Calculated properties

C10H6N2O4 (P-1) by HSE06+D3(BJ) -> theoretical band gap 3.01 eV
P2S2Te (I4/mmm) by r²SCAN -> energy of formation 0.51 eV per atom
Ta2Re4Mo (C2/m) by r2SCAN+SOC -> density of states within about 0.2 eV of the Fermi level 0.667 states/eV per atom
Pt4NiCd (P4/mmm) by GGA-PBEsol -> density 17.80 g/cm³, mean distance to the nearest neighbour 2.681 Å, lattice constant a 2.788 Å, lattice constant c 11.42 Å, mean distance from the Cd site to its 12 nearest neighbours 2.838 Å
IrGe (F-43m) by MACE-MPA-0 (machine-learned potential) -> shear modulus (Hill average) 14.79 GPa, Young's modulus (Hill average) 42.88 GPa, energy relative to the Pnma structure 459.4 meV/atom, Poisson's ratio (Hill average) 0.449, longitudinal speed of sound in a polycrystal 3.905 km/s, transverse speed of sound in a polycrystal 1.185 km/s
SrMgCoGa2 (P4/mmm), ferromagnetic order by GGA-PBEsol -> volume 20.2 Å³ per atom
Sr2Zn3Ga4Pb (P-4m2) by PET-MAD-S 1.6 (machine-learned potential) -> elastic constant C11 83.54 GPa, elastic constant C12 26.20 GPa, elastic constant C13 37.69 GPa, elastic constant C33 89.14 GPa, elastic constant C44 -43.99 GPa
CoPd4Zn (P4/mmm), at 3 GPa by HSE -> density of states within about 0.2 eV of the Fermi level 0.282 states/eV per atom, spin polarisation near the Fermi level -26.96 %, largest spin moment on one atom 2.458 μB
Sr8Ir4CoPt3 (R3m) by PBEsol+DMFT -> largest lasting moment of a d shell in the paramagnet 1.343 μB, largest instantaneous moment of a d shell 1.720 μB
Ta4MoSi3C8 (P3m1) by r²SCAN -> theoretical band gap 0.00 eV
vacancy-ordered double perovskite Cs2TeBr6 (Fm-3m), +0.75% strain applied along the [001] axis by r²SCAN -> theoretical band gap 2.24 eV [measured: unstrained Cs2TeBr6 (Fm-3m): optical gap = 1.9 eV (powder, absorption edge)]
CdMgSeTe (Pmn2_1) by LDA (remark: doubtful: it includes the strain energy of another functional's geometry) -> energy of formation -0.74 eV per atom
KCdFBrCl (Cm) by PET-MAD-S 1.6 (machine-learned potential) -> energy of formation -2.01 eV per atom
AlB2N2P (P3m1) by HSE -> theoretical smallest direct gap 2.266 eV, median energy of the optical transitions 8.831 eV
PtNiAl2 (P4/mmm), P4/mmm atomic arrangement with 67% mixed pairs by r²SCAN (remark: doubtful) -> energy relative to the Fm-3m order 38.70 meV/atom
Al8N4AsP3 (Cm), +2.25% [010] uniaxial strain, lateral dimensions fixed by HSE -> theoretical smallest direct gap 0.824 eV, energy relative to the unstrained cell 5.130 meV/atom, uniaxial stress, positive in tension 4.886 GPa
Au8In (I4/mmm) by HSE (remark: doubtful) -> density of states within about 0.2 eV of the Fermi level 0.265 states/eV per atom
Pb2CdZnSe4 (Pm) by HSE -> mean electron mass 0.50 electron masses
C7H6P2 (P2_1) by r2SCAN+D3(BJ) -> volume 11.7 Å³ per atom
Mg2CdSe2Te (Cmc2_1) by PBE0 -> theoretical smallest direct gap 3.435 eV
orthorhombic BaSi2 (Pnma), +3.6% biaxial strain in the (100) plane by GGA-PBEsol -> hole mass (harmonic mean over directions) 0.502 m_e, energy relative to the unstrained cell 14.62 meV/atom, mean in-plane stress, positive in tension 2.232 GPa
CuIn4GaO8 (F-43m) by r²SCAN -> volume 12.8 Å³ per atom
ordered In0.25Ga0.75S (R3m), under 2 GPa by MS0 -> theoretical smallest direct gap 1.775 eV
KScSeTe (R3m) by GGA-PBEsol -> energy of formation -1.43 eV per atom